First-principles data

At the r2SCAN level, Cu1 Lu1 Sn1 (P63mc) (-0.8% equibiaxial strain in (10-10)) shows a lattice constant c of 7.068 Å, a density of 9.755 g/cm³, a mean distance to the nearest neighbour of 2.719 Å, a shortest distance from Sn to its first shell of neighbours of 2.663 Å, a longest distance from Sn to its first shell of neighbours of 3.221 Å and a strain normal to the (10-10) plane of 0.507 %. When unstrained Cu1 Lu1 Sn1 (P63mc) is measured, a = 4.464, c = 7.09 Å (powder and single-crystal XRD).
At the PBEsol level, ordered Hg0.2Zn0.8S (R3m) (under uniaxial strain of +1% in the [1-100] direction) shows a lattice constant c of 47.56 Å, a density of 5.054 g/cm³, a mean distance to the nearest neighbour of 2.337 Å, a shortest distance from Zn to its first shell of neighbours of 2.305 Å, a longest distance from Zn to its first shell of neighbours of 2.352 Å and a mean transverse strain of -0.308 %.
At the PBE level, C1 Hf1 N4 Ti4 (R3m) (under uniaxial strain of -1% in the [11-20] direction) shows a lattice constant c of 37.45 Å, a density of 7.186 g/cm³, a mean distance to the nearest neighbour of 2.143 Å, a shortest distance from Hf to its first shell of neighbours of 2.228 Å, a longest distance from Hf to its first shell of neighbours of 2.257 Å and a mean transverse strain of 0.232 %.
According to PBE, Co1 Ni2 Ru1 Si8 (R-3m) (+1.2% equibiaxial strain in (11-20)) has a lattice constant c of 38.77 Å, a density of 5.032 g/cm³, a mean distance to the nearest neighbour of 2.354 Å, a shortest distance from Si to its first shell of neighbours of 2.314 Å, a longest distance from Si to its first shell of neighbours of 3.016 Å and a strain normal to the (11-20) plane of -1.191 %.
At the r2SCAN level, Cd1 S2 Sn1 (P4/mmm) (under uniaxial strain of +1% in the [100] direction) shows a lattice constant c of 5.614 Å, a density of 5.487 g/cm³, a mean distance to the nearest neighbour of 2.807 Å, a shortest distance from Sn to its first shell of neighbours of 2.807 Å, a longest distance from Sn to its first shell of neighbours of 2.821 Å and a mean transverse strain of -0.338 %.
According to PBEsol, Te5 Tl2 (I4/m) (-0.8% equibiaxial strain in (110)) has a lattice constant c of 7.324 Å, a density of 7.540 g/cm³, a mean distance to the nearest neighbour of 2.908 Å, a shortest distance from Tl to its first shell of neighbours of 2.890 Å, a longest distance from Tl to its first shell of neighbours of 2.894 Å and a strain normal to the (110) plane of 0.337 %.
At the PBEsol level, O3 Pb1 Zr1 (P4mm) (+1.2% equibiaxial strain in (100)) shows a lattice constant c of 4.302 Å, a density of 7.904 g/cm³, a mean distance to the nearest neighbour of 2.124 Å, a shortest distance from Zr to its first shell of neighbours of 1.959 Å, a longest distance from Zr to its first shell of neighbours of 2.344 Å and a strain normal to the (100) plane of -0.821 %. When unstrained O3 Pb1 Zr1 (Pbam) is measured, the density is 8.3 g/cm³.
At the PBE level, rhombohedral BaTiO3 (-0.8% equibiaxial strain in (10-10)) shows a lattice constant c of 7.040 Å, a density of 5.773 g/cm³, a mean distance to the nearest neighbour of 2.056 Å, a shortest distance from O to its first shell of neighbours of 1.853 Å, a longest distance from O to its first shell of neighbours of 1.891 Å and a strain normal to the (10-10) plane of 0.693 %. Experiment gives unstrained BaTiO3 (P4mm) a density of 6.02 g/cm³ (300 K). Experiment gives unstrained BaTiO3 (R3m) a = 5.654, c = 6.954 Å (diffraction).